Simulation summary

crystal; symmetry; case; experiment; method; computed smallest direct gap [eV]
SiGe9; I-4m2; -; -; r²SCAN+rVV10; 0.617
CdZnSeTe; R3m; (10-10) biaxial strain, ε_∥ = +1.6%, ε_⊥ = 0; -; DD-RSH-CAM; 1.545
ScZn3InO6; R3m; pressure: 2 GPa; -; HSE12s+SOC; 3.488
KAlS3; Cmc21; -; -; BEEF-vdW; 1.296
YGaO2S; P4mm; at the lattice parameters of YAlO2S; -; DSH; 4.563
MgZnO2; P4/nmm; at 3 GPa; MgZnO2 (alloy, P63mc): band gap = 4.5 eV (film); optB88-vdW; 3.026
YTeBr; Pmmn; -; -; evGW0@PBEsol; 2.636
CsLuRuH6; F-43m; -; -; HSE06; 3.183
orthorhombic LaTaO4; -; (100) biaxial strain, ε_∥ = +3%, ε_⊥ = 0; -; DD-RSH-CAM; 6.607
In2SMoO8; Cmmm; -; -; PBEsol; 0.421
Al2BAs3; P3m1; -; -; HSE06; 1.212
K2AgIrCl6; P-3m1; -; -; r2SCAN; 2.269